| Compound | Symmetry | System | Functional | Remark | Result | measured |
|---|---|---|---|---|---|---|
| PbSi3C2Ge2 | Amm2, No. 38 | - | MS2 | doubtful: it includes the strain energy of another functional's geometry | heat of formation 0.56 eV/atom | - |
| Bi4SeTe5 | - | sheet, +1% uniaxial strain along a shortest lattice vector | PBEsol+D3 | doubtful | ionization potential (IP) 5.69 eV | - |
| ZnMgO2 | P3m1, No. 156 | +0.5% biaxial strain in the (0001) plane | PBE+D3 | - | theoretical minimum direct band gap 1.787 eV | ZnMgO2 (alloy, P63mc): band gap = 4.5 eV (film) |
| Ru3HgC | Pm-3m | -2% uniaxial strain along [110] | DFT (PBE) | - | near-Fermi-level density of states (DOS, window half-width ≈ 0.2 eV) 1.282 states/eV per atom; E_strain 4.299 meV atom⁻¹; uniaxial normal stress (compression negative) -5.266 GPa | - |
| Al3InC3 | P-6m2, No. 187 | - | DFT-LDA | - | lattice constant a 3.376 Å; c lattice constant 9.357 Å; volumetric mass density 4.166 g/cm³; average nearest-neighbour interatomic distance 2.002 Å; shortest C nearest-neighbour distance 1.949 Å; distance from carbon to the furthest atom in its first coordination sphere 2.115 Å | - |
| rock-salt CdS | - | - | DFT-LDA | - | bulk modulus B_0 92 GPa | CdS (wurtzite, P63mc): bulk modulus = 62 GPa (298 K) |
| ZrTiC2 | Pmmn | - | optB88-vdW | doubtful: it includes the strain energy of another functional's geometry | heat of formation -0.98 eV/atom | - |
| HfZr2N3 | Immm, No. 71 | - | SevenNet-l3i5 (machine-learned potential) | - | bulk modulus B_0 251 GPa | - |
| InSc2Y2N5 | R3m, No. 160 | - | SevenNet-l3i5 (machine-learned potential) | - | heat of formation -1.39 eV/atom | - |
| Ga2In2Se3Te | P3m1, No. 156 | - | HSE06@PBE | - | theoretical minimum direct band gap 0.823 eV | - |
| Ge3Si | P-4m2, No. 115 | -1% biaxial strain in the (100) plane | DFT (r2SCAN) | without LO-TO splitting | highest optical phonon frequency at Γ 408 cm-1 | - |
| AlMo4Se8 | F-43m, No. 216 | started as Imm2 | DFT (PBE) | doubtful: the cell's symmetry or starting geometry may have kept it from a lower structure | net magnetization 0.07 Bohr magnetons per atom | - |
| SnAl2O5 | P-1, No. 2 | +1.6% biaxial strain in the (001) plane, other dimensions held | DFT (PBE) | - | average nearest-neighbour interatomic distance 1.913 Å; shortest O nearest-neighbour distance 1.873 Å; distance from oxygen to the furthest atom in its first coordination sphere 2.052 Å | - |
| NaNdS2 | R-3m | +0.5% biaxial strain in the (0001) plane | PET-OMat-S+D3(BJ) (machine-learned potential) | - | E_strain 0.390 meV atom⁻¹; mean in-plane stress (negative in compression) 0.534 GPa | - |
| InLiAsCl | P-6m2, No. 187 | - | DFT (PBEsol) | - | near-Fermi-level density of states (DOS, window half-width ≈ 0.2 eV) 1.142 states/eV per atom; average Fermi velocity 2.242 10⁵ m/s | - |
| AlIn3FeEr | P-1, No. 2 | - | DFT (PBE) | - | atomic volume 21.5 Å3/atom | - |
| As2S2Te | I41md, No. 109 | - | MACE-MPA-0+D3(BJ) (machine-learned potential) | - | heat of formation -0.01 eV/atom | - |
| PbGe2Te3 | P-3m1 | - | PET-MAD-S 1.6 (machine-learned potential) | - | atomic volume 29.4 Å3/atom | - |
| AlGaAs2 | R3m, No. 160 | -1.6% biaxial strain in the (0001) plane | DFT (PBEsol) | - | strain along the (0001) plane normal 0.828 % | - |
| Hf2NbTiO8 | I-42m | - | WC | - | net magnetization 0.08 Bohr magnetons per atom | - |
| Al2GaInN4 | Cm, No. 8 | - | AM05 | doubtful: it includes the strain energy of another functional's geometry | heat of formation -0.85 eV/atom | - |
| AlGaP2 | P3m1, No. 156 | +0.8% uniaxial strain along [0001] | DFT (PBE) | without LO-TO splitting | highest optical phonon frequency at Γ 424 cm-1 | - |
| BaHgPb | C2/m | - | DFT (r2SCAN) | - | atomic volume 33.4 Å3/atom | - |
| calcite-type FeBO3 | R-3c, No. 167 | - | DFT (PBE) | not the ground state | atomic volume 9.3 Å3/atom | volume = 8.95 Å³/atom (diffraction) |
| InAl2N3 | P-3m1, No. 164 | -1% biaxial strain in the (0001) plane | DFT (PBE) | - | lattice constant a 2.997 Å; c lattice constant 7.541 Å; volumetric mass density 5.968 g/cm³; average nearest-neighbour interatomic distance 2.099 Å; shortest Al nearest-neighbour distance 2.056 Å; distance from aluminum to the furthest atom in its first coordination sphere 2.089 Å | - |
| HfAsI | P3m1, No. 156 | -1% biaxial strain in the (0001) plane | PBE+D3(BJ) | - | E_strain 1.941 meV atom⁻¹; mean in-plane stress (negative in compression) -1.131 GPa | - |
| Ni2GeSi | P21/m, No. 11 | +1% biaxial strain in the (001) plane | DFT-LDA | - | atomic volume 12.2 Å3/atom | - |
| Co2RhIr | Cm, No. 8 | - | WC | - | net magnetization 0.60 Bohr magnetons per atom | - |
| Au3Y3Sb4 | I-43d, No. 220 | -1.2% biaxial strain in the (001) plane | DFT (PBEsol) | - | theoretical minimum direct band gap 0.772 eV | - |
| GaInS2 | P-6m2, No. 187 | - | PBE+D3 | without LO-TO splitting | highest optical phonon frequency at Γ 349 cm-1 | - |
| SnBa2O4 | Pnma, No. 62 | at 6 GPa | DFT (PBEsol) | - | lattice constant a 7.598 Å; lattice parameter b 5.914 Å; c lattice constant 10.52 Å; volumetric mass density 6.426 g/cm³; average nearest-neighbour interatomic distance 2.093 Å; avg. NN distance at the Sn site (4 neighbors) 1.941 Å | SnBa2O4 (I4/mmm): density = 6.4 g/cm³ (nanostructure, experimental, nanocrystalline powder, hydrostatic in toluene) |
| Ni3Rb2S4 | Fmmm, No. 69 | - | DFT (PBEsol) | - | heat of formation -0.77 eV/atom | - |